compound & space group & method & average volume per atom [A^3/atom] & experiment \\
\hline
FeMn & Pm$\bar{3}$m, no. 221 & MACE-MPA-0 (machine-learned potential) & 11.1 & - \\
NiIr3 & Pm-3m & DFT-PBEsol & 13.4 & - \\
Ge$_2$NiPd & Pmn2$_1$, no. 31 & DFT-PBEsol & 14.6 & - \\
defect chalcopyrite Ga$_2$Se$_4$Zn & - & DFT-PBE & 25.1 & - \\
Bi4Se3SCl4 & Pm & PBE+D3(BJ) & 27.1 & - \\
La$_6$MgPb & P1, no. 1 & PET-OMat-S (machine-learned potential) & 34.1 & - \\
zinc-blende HgSe & - & revPBE & 31.9 & volume = 28.07 Å³/atom (diffraction) \\
AgBa3N & P63/mmc & WC & 31.8 & - \\
Cd2STe & P3m1 & DFT (LDA) & 28.4 & - \\
CdHgLu$_2$ & I4/mmm, no. 139 & DFT-PBE & 24.6 & - \\
ZnCd3S4 & P-43m & DFT-PBEsol & 23.2 & - \\
InLa$_2$O$_6$Sc & P2$_1$/c, no. 14 & DFT-PBE & 14.1 & - \\
Ge$_2$Ni$_3$Pd$_3$Si & Pm, no. 6 & PET-OMat-S (machine-learned potential) & 13.6 & - \\
Mn$_2$O$_7$V$_2$ & C2/m, no. 12 & DFT-r2SCAN & 12.4 & volume = 12.85 Å³/atom (diffraction) \\
B2 RuZr & Pm$\bar{3}$m, no. 221 & DFT-r2SCAN & 17.3 & volume = 17.16 Å³/atom (diffraction) \\
Ag$_2$MgZn$_3$ & Cmcm, no. 63 & DFT-PBEsol & 15.7 & - \\